Calculated properties

Compound; Space group; System; Theory; Remark; Result; lab value
strontium telluride; P6_3/mmc; at 1.5 GPa; DFT (PBEsol); -; lowest optical phonon at the zone centre (negative if imaginary) 85.25 cm⁻¹; -
SrYAuS3; Cmcm; -; DFT (PBEsol); -; bulk modulus 61 GPa; -
TaRu3RhAl3; Amm2; -; OFR2; -; calculated band gap 0.00 eV; -
Mg2La2Pd; I4/mmm; -; vdW-DF-C09; -; volume 26.3 Å³ per atom; -
ZnScTlSSe3; P1; -; DFT (PBEsol); -; mean electron effective mass 0.48 electron masses; -
Pb2Sn2SeTe3; R-3m; -; MACE-MPA-0 (machine-learned potential); -; "elastic constant C44 31.47 GPa; Poisson's ratio (Hill average) 0.274; longitudinal speed of sound in a polycrystal 3.047 km/s; transverse speed of sound in a polycrystal 1.701 km/s; elastic Debye temperature 176.3 K"; -
CoNi2Cu; P4/mmm; -; HSE06 hybrid DFT; -; net magnetic moment 0.85 μB per atom; -
CsCl-type PdAl; -; +1.2% biaxial strain in the (001) plane; r2SCAN meta-GGA; -; "density of states within about 0.2 eV of the Fermi level 0.301 states/eV per atom; mean Fermi velocity 10.95 10⁵ m/s"; -
tetragonal rutile stannic oxide; -; +1.6% uniaxial strain along [110], other dimensions held; BEEF-vdW; without LO-TO splitting; highest zone-center phonon frequency 688 cm⁻¹; unstrained SnO2 (rutile, P42/mnm): highest zone-centre phonon 779.2 cm⁻¹ (powder, Raman)
K2NaAsBr2Cl4; I4/mmm; -; DFT (PBEsol); without LO-TO splitting; highest zone-center phonon frequency 276 cm⁻¹; -
In4BAs2PSb2; Cm; -1.6% biaxial strain in the (001) plane; DFT (PBEsol); -; "energy relative to the unstrained cell 4.408 meV/atom; mean in-plane stress, positive in tension -1.698 GPa"; -
Li4Sr3SnGeN6; Cm; -; HSE06 hybrid DFT; -; calculated band gap 3.07 eV; -